crystal  symmetry  functional  result  measured
Cs3LiPu2Cl9  #164  r2SCAN+U  volume 32 Å³ per atom  -
Pd2Zn3Al  #15  r²SCAN  elastic constant (C11) 262 GPa; elastic constant (C12) 105 GPa; elastic constant (C13) 73.2 GPa; elastic constant (C22) 206 GPa; elastic constant (C23) 112 GPa; elastic constant (C33) 240 GPa  -
Pd6AuAl2  #69  r²SCAN  absorption of a small sphere in water (400 to 700 nm) 22 μm²/μm³; absorption of a small sphere in water (700 to 1350 nm) 5.1 μm²/μm³  -
Au2PoS  #8  HSE06  calculated band gap 0.0 eV  -
Ho  Fm-3m  r²SCAN  bulk modulus 41 GPa  Ho (P63/mmc): bulk modulus = 40.2 GPa (CRC handbook value)
Ta2Ni3Pt2  #12  r²SCAN  nearest neighbours (Ni–Ni) 2.50 Å; nearest neighbours (Ta–Ni) 2.50 Å; nearest neighbours (Ni–Pt) 2.66 Å  -
K2RuOF4  #55  r²SCAN  electrons per atom (filled shells, K 3p) 6.0; band centre from the valence band top (filled shells, K 3p) -12.82 eV; electrons per atom (filled shells, Ru 4d) 5.8; band centre from the valence band top (filled shells, Ru 4d) -3.25 eV; electrons per atom (filled shells, O 2p) 4.8; band centre from the valence band top (filled shells, O 2p) -4.58 eV  -
YbCdPb  P-62m  r²SCAN  formation energy -0.5 eV per atom  -
TiPdAg2  P4mm  r²SCAN  largest spin moment within a sphere 0.69 μB  -
Cs2YCd3F12  #166  r²SCAN  formation energy -2.9 eV per atom  -
Zr4MnGa3  Pmm2  r²SCAN  resistivity times mean free path along worst axis 235 ×10⁻¹⁶ Ω m²  -
LaRh  #62  r²SCAN  field gradient Vzz (La) -7.65 ×10²¹ V/m²; field gradient's asymmetry (La) 0.22; quadrupole coupling size (La) 38.1 MHz; highest NQR line (La) 8.12 MHz; field gradient Vzz (Rh) 6.54 ×10²¹ V/m²; field gradient's asymmetry (Rh) 0.63  -
BaRhZn2Ga  P4/mmm  r²SCAN  electrons per atom (filled shells, Ba 5p) 6.0; band centre from the Fermi level (filled shells, Ba 5p) -14.23 eV; electrons per atom (filled shells, Rh 4d) 8.7; band centre from the Fermi level (filled shells, Rh 4d) -2.91 eV; electrons per atom (filled shells, Zn 3d) 10; band centre from the Fermi level (filled shells, Zn 3d) -7.27 eV  -
P4O8  C2/c  HSE06  calculated least direct gap 5.65 eV; calculated band gap with spin-orbit coupling 5.63 eV  -
RbPuGe2Cl8  #2  r2SCAN+U  band centre from the valence band top (filled shells, Ge 4s) -5.79 eV; electrons per atom (filled shells, Ge 4p) 1.5; electrons per atom (filled shells, Cl 3p) 5.4; band centre from the valence band top (filled shells, Cl 3p) -2.60 eV  -
C4H6N4O2  #63  r2SCAN+rVV10  volume 9 Å³ per atom  volume = 9.20 Å³/atom (299 K, diffraction)
NaFe2Mo3O12  P-1  r2SCAN+U  hole mass (at 9° from the normal to the ac plane) 24 m_e  -
MgZr6Rh5  #71  r²SCAN  nearest neighbours (Zr–Rh) 2.66 Å; nearest neighbours (Mg–Zr) 2.88 Å  -
CaAg(SeO3)2  #15  r²SCAN  shear modulus 11.4 GPa; Young's modulus 31.6 GPa; Poisson ratio 0.38; density 4.44 g/cm³; hydrostatic bulk modulus 37.7 GPa; universal anisotropy index 8.2  -
In6Br5Cl  Immm  r2SCAN+SOC  valence spin splitting 0.00 meV; valence spin splitting coefficient α 0.00 eV Å; conduction spin splitting 0.00 meV; conduction spin splitting coefficient α 0.00 eV Å  -
LaCuSnS3  #62  r2SCAN shifted to the HSE06 gap  refractive index at 589 nm (along a) 3.50; refractive index at 589 nm (along b) 3.93; refractive index at 589 nm (along c) 3.27  -
Pd6Ge2As  #189  r²SCAN  nearest neighbours (Pd–Ge) 2.47 Å; nearest neighbours (Pd–As) 2.53 Å  -
In2CrZr2Se6  C2/m  r2SCAN+rVV10  elastic constant (C44) 8.2 GPa; elastic constant (C55) 24.0 GPa; elastic constant (C66) 14.8 GPa; elastic constant (C15) -11.7 GPa; elastic constant (C25) 5.9 GPa; elastic constant (C35) -1.2 GPa  -
ZnMoF6  #163  r2SCAN+U  hole mass (in the ab plane) 13 m_e; hole mass (along c) 22 m_e  -